Computed values

Calculations on Cu2AgAl3O6 (space group C2/m, #12) with PBEsol yield a volume of 10.3 Å³ per atom.
With PBEsol, we obtain for NaLi3Cl2I2 (space group C2, #5) a computed band gap of 4.04 eV.
Calculations on Cs4H4TeSSe2 (space group Cm, #8) with SevenNet-0+D3(BJ) (machine-learned potential) yield a volume of 32.2 Å³ per atom.
Calculations on CaAgSbO4 (space group I-4, #82) with PBEsol yield a computed band gap of 0.94 eV.
Calculations on K2Tl3InBr6 (space group C2, #5) with r²SCAN yield a volume of 36.8 Å³ per atom.
Calculations on In6PAs5 (space group P3m1) with r²SCAN (remark: doubtful: the gap is so narrow that the bands may be inverted) yield a hole mass (harmonic mean over directions) of 0.060 m_e.
Calculations on BaZn2PtAu (space group I4mm) with r²SCAN yield an energy of formation of -0.62 eV per atom.
With r²SCAN, we obtain for VNb2 (space group I4/mmm, #139) (constrained to the VW2 lattice) (remark: doubtful) a Drude plasma energy (along c) of 7.534 eV.
Calculations on TiPtCu2 (space group Cmcm, #63) with PBEsol yield a bulk modulus of 188 GPa.
Calculations on Ge6SiO8 (space group F-43m, #216) with PBEsol yield a mean electron mass of 0.55 electron masses.
Calculations on Ta2NbRu (space group P4/mmm, #123) with PET-OMAD-S (machine-learned potential) yield a volume of 16.4 Å³ per atom.
Calculations on BaPtSb (space group P-6m2, #187) with PBEsol yield a computed band gap of 0.00 eV. Experimentally, it has a band gap of 0 eV (a metal, no gap).